Computed values

Cl2 O2 W1 (Cc), 2D sheet, 1-layer slab by rVV10 -> electron affinity 6.0 eV
Sb1 Ti1 V2 (P42/mmc), neutral vanadium vacancy, simulation box of 32 atoms by HSE06 hybrid DFT -> DOS within ~0.4 eV of E_F 0.732 states/eV per atom
Lu4Te3SO3 (C2) by DFT-LDA (remark: doubtful: it includes the strain energy of another functional's geometry) -> enthalpy of mixing ΔH_mix from the C2/m end members Lu4Te3S4 and Lu4Te3O4 58.55 meV per atom
Al1 Ga6 In1 S4 Se4 (Cm) by rev-vdW-DF2 -> harmonic mean of the directional hole effective masses 0.319 m₀, enthalpy of mixing ΔH_mix from the P3m1 end members Ga3AlSe2S2 and Ga3InSe2S2 -6.419 meV per atom
Fe1 Mn4 Ta5 (P4/mmm) by HISS -> DOS within ~0.2 eV of E_F 0.218 states/eV per atom, spin polarization near the Fermi level 37.88 %, maximum local spin moment 1.985 μB
monoclinic Cu2SiS3, iron on the silicon site, substitution level 1/6 by r²SCAN+rVV10 -> calculated maximum gap around the Fermi energy 0.430 eV, calculated HOMO-LUMO gap 0.000 eV; vs lab value: undoped Cu2SiS3 (Cc): band gap 2.56 eV (powder)
CaAl2Si2 (P63/mmc), Ge substituting for Si, 1 in 12 by DFT (PBEsol) -> ΔE_sub -0.3 eV
TaW3S2Se6 (Pm) by DFT-LDA -> DOS within ~0.4 eV of E_F 0.280 states/eV per atom
Cl2 K1(010) slab (C2/m), film 8.7 angstroms in thickness by DFT-LDA (remark: doubtful: it includes the strain energy of another functional's geometry) -> E_surf 0.4 J/m²
As6 Co1 Pd1 (C2/m) by HSE06 hybrid DFT -> calculated band gap 0.0 eV
CdBeZnHgTe4 (I-4) by SevenNet-l3i5 (machine-learned potential) -> Voigt–Reuss–Hill shear modulus 16.34 GPa, Young's modulus (Voigt–Reuss–Hill average) 43.34 GPa, elastic stiffness coefficient c11 55.71 GPa, elastic stiffness coefficient c12 34.80 GPa, elastic stiffness coefficient c13 35.16 GPa, elastic stiffness coefficient c33 53.47 GPa
anti-ThCr2Si2-type Gd2BiO2(100) slab, film 7.7 angstroms in thickness by HSE06 hybrid DFT (remark: doubtful) -> workfunction 3.1 eV
Ru1 Sn2 (I4/mcm), yttrium on the ruthenium site, substitution level 1/8 by DFT (PBEsol) -> DOS within ~0.4 eV of E_F 0.583 states/eV per atom
In2GaAl3P6 (C2), Mg substituting for In (site 1 of 2), 1 in 6 by HSE06 hybrid DFT -> calculated maximum gap around the Fermi energy 2.129 eV, calculated HOMO-LUMO gap 0.000 eV
P2 Pt2 Sr1 Y1 (P-3m1), neutral boron interstitial defect, simulation box of 24 atoms by r2SCAN meta-GGA -> DOS within ~0.4 eV of E_F 0.316 states/eV per atom
P1 S4 Sc5(010) slab (Immm), film 10.3 angstroms in thickness by r2SCAN meta-GGA -> workfunction 2.8 eV
Pd1 Rh1 Sc2(110) slab (P4/mmm), film 11.3 angstroms in thickness by DFT (PBEsol) -> E_surf 1.5 J/m²
Zr3Mn2Zn (P4/mmm), (101) surface, 9.1 Å film by DFT (PBEsol) -> total magnetic moment per atom 0.4 μB/atom
AlIn3AsSb3 (Cm) by OFR2 -> enthalpy of mixing ΔH_mix from the I-42m end members In4AsSb3 and Al4AsSb3 2.861 meV per atom
Mg2 Rh1 Zr1 (F-43m), tin on the magnesium site (next to 4 Mg and 4 Zr), substitution level 1/16 by MACE-MPA-0 (machine-learned potential) -> ΔE_sub -0.4 eV
Bi1 Ga1 O3(001) slab (Pnma), film 10.8 angstroms in thickness by DFT (PBEsol) (remark: doubtful: the cells may differ in a second way, such as a distortion that only some of them made, so their differences needn't come from the stated change) -> electron affinity 2.5 eV
LaVO3 (Pnma), H substituting for O (5-fold site), 1 in 24 by r2SCAN meta-GGA (remark: not the ground state) -> ΔE_sub 4.5 eV
La2YLuO6 (P21/c), Mg substituting for Lu, 1 in 4 by r2SCAN meta-GGA -> total spin moment per cell 0.958 μB, maximum local spin moment 0.076 μB
Ca1 Cl6 Cs1 Sb1(11-20) slab (P312), film 3.5 angstroms in thickness by PBEsol+D3(BJ) -> calculated smallest direct gap 2.536 eV
Ga1 Ni1 O4 Zn1 (Imma) by r2SCAN meta-GGA -> DOS within ~0.4 eV of E_F 0.172 states/eV per atom, spin polarization near the Fermi level 99.89 %, maximum local spin moment 0.915 μB
Ag3 Al2 Zn4 (C2/m), neutral silver vacancy (next to 2 Ag, 3 Al and 7 Zn), 36-atom supercell, referenced to the pure elements by DFT (PBEsol) -> E_form 0.7 eV
CoNiCu2 (R-3m), (11-20) surface, 3.7 Å film by r²SCAN+SOC -> total magnetic moment per atom 0.6 μB/atom
Ir3 Ni1 (P4/mmm), neutral nickel vacancy, simulation box of 32 atoms by DFT (PBEsol) -> DOS within ~0.4 eV of E_F 1.126 states/eV per atom
Al1 Hf1 Pt1 (P-62c), neutral platinum vacancy (10-fold site), 36-atom supercell, referenced to the pure elements by rMS-RPBEl (remark: doubtful: it includes the strain energy of another functional's geometry) -> E_form 4.3 eV
Se6 Sn2 Zr1 (R-3), 2D sheet, 1-layer slab by DFT-LDA -> ionisation energy 6.2 eV
Sc4NiCu3 (P4/mmm) by r2SCAN meta-GGA -> E_form -0.3 eV/atom
Hf1 N5 Ti3 Zr1 (R3m), carbon on the nitrogen site (site 3 of 5), with 5% carbon by HSE03 -> DOS within ~0.4 eV of E_F 0.307 states/eV per atom